r2SCAN gives the (110) surface of Pb2SSe in P2/m (11.0 Å film) a calculated min. direct gap of 0.985 eV. In experiments on bulk PbS0.5Se0.5 (alloy, Fm-3m), the band gap is 0.33 eV (300 K).
PW91 gives an indium atom occupying a silicon lattice site (In_Si) (site 4 of 5) in ordered Si₀.₅Ge₀.₅ in Cm (site fraction 1/15) a calculated HOMO-LUMO energy gap ΔEHL of 0.000 eV.
HSE06 gives Li₂Mn₃NbO₈ in C2/m (remark: doubtful) a calculated widest gap in the density of states around EF of 1.881 eV.
vdW-DF2 predicts that the (11-20) surface of InAuNiSn in P3m1 (8.4 Å film) has an electronic DOS in a window of about ±0.2 eV centered on the Fermi energy of 0.591 states/eV per atom.
PBE gives CdO₂Pb(010) in P2₁/m (d_slab = 8.0 Å) (remark: doubtful: it includes the strain energy of another functional's geometry) an E_surf of 0.37 J m⁻².
PBE predicts that Nb substituting for Ti in TiCuSb in P63/mmc (1 in 12) has an electronic DOS in a window of about ±0.4 eV centered on the Fermi energy of 0.958 states/eV per atom.
PET-OMat-S (machine-learned potential) predicts that LiMnNaO₈Ta₃ in R3m has a single-crystal elastic constant C11 of 95.09 GPa, a single-crystal elastic constant C12 of 219.0 GPa, a single-crystal elastic constant C13 of 73.79 GPa, a single-crystal elastic constant C33 of 141.7 GPa, a single-crystal elastic constant C44 of -3.05 GPa and a highest zone-center phonon frequency of the computed cell of 662.1 cm^-1.
Stillinger-Weber (force field) gives ordered ZnS₀.₅Se₀.₅ in Pmc2₁ a mean atomic volume of 21.5 Å3/atom.